DFT results

| crystal | symmetry | case | theory | remark | result | expt. |
|---|---|---|---|---|---|---|
| cubic BaZrO3 | Pm-3m | -1.6% equibiaxial strain in (110) | rigid-ion Morse (force field) | - | energy relative to the unstrained cell 8.458 meV/atom; mean in-plane stress, positive in tension -5.898 GPa | - |
| TiGeSi2N4O2 | P1 | - | DFT (PBE) | doubtful | hole mass (harmonic mean over directions) 2.812 m_e | - |
| HfZrTi2N4 | Pmmm | - | SevenNet-l3i5 (machine-learned potential) | - | energy of formation -1.7 eV/atom | - |
| W2SSe3 | Pmn2_1 | -0.75% equibiaxial strain in (001) | PBE+D3(BJ) | - | longest distance from W to its first shell of neighbours 2.535 Å; strain normal to the (001) plane 0.289 % | - |
| CdHgSe2 | P3m1 | - | Stillinger-Weber (force field) | - | volume 28 Å³/atom | - |
| GaAlN2 | P3m1 | -2% equibiaxial strain in (0001) | DFT (PBEsol) | - | lattice constant a 3.084 Å; lattice constant c 15.43 Å; density 4.888 g/cm³; mean distance to the nearest neighbour 1.893 Å; shortest distance from N to its first shell of neighbours 1.881 Å; longest distance from N to its first shell of neighbours 1.953 Å | - |
| IrRh2Co9 | P-62m | +2.25% biaxial strain in the (0001) plane | DFT (PBEsol) | - | spin polarisation near the Fermi level -31.71 %; largest spin moment on one atom 1.796 μB | - |
| AuCoSn2 | P3m1 | +1% equibiaxial strain in (0001) | PET-MAD-S 1.6 (machine-learned potential) | - | volume 20 Å³/atom | - |
| Ru2Pt | C2/m | shear strain of +2.25% between the [001] and [010] directions | DFT (PBEsol) | - | density of states within about 0.2 eV of the Fermi level 0.940 states/eV per atom; energy relative to the unstrained cell 3.175 meV/atom; shear stress 3.266 GPa | - |
| CuGaTi2O6 | P4/mmm | - | MACE-MPA-0 (machine-learned potential) | without LO-TO splitting | top optical phonon 783 cm-1 | - |
| Ga3P2As | P3m1 | under 2 GPa pressure | DFT (PBEsol) | - | lattice constant a 3.865 Å; lattice constant c 9.468 Å; density 4.690 g/cm³; mean distance to the nearest neighbour 2.349 Å; shortest distance from Ga to its first shell of neighbours 2.333 Å; longest distance from Ga to its first shell of neighbours 2.425 Å | - |
| Mo4Se7Te | Pm | +1.5% biaxial strain in the (001) plane | HSEsol | - | theoretical band gap 1.1 eV | - |
| MoP | P-6m2 | at 1.5 GPa | SevenNet-0 (machine-learned potential) | - | volume 15 Å³/atom | MoP (P-6m2) at ambient pressure: volume = 14.35 Å³/atom (diffraction) |
| InAl2PAs2 | Imm2 | -2.4% equibiaxial strain in (010) | DFT (PBE) | - | lowest optical phonon at the zone centre (negative if imaginary) 73.87 cm⁻¹; mean electronic relative permittivity 10.04; long-wavelength refractive index (mean over directions) 3.168 | - |
| MgSO4 | Cmcm | -1.5% [010] uniaxial strain | DFT-LDA | - | hole mass (harmonic mean over directions) 1.929 m_e | - |
| Zr5Al2C3 | R-3m | +1% biaxial strain parallel to (0001), zero out-of-plane strain | PET-MAD-S 1.6 (machine-learned potential) | - | energy relative to the unstrained cell 3.613 meV/atom; mean in-plane stress, positive in tension 3.409 GPa | - |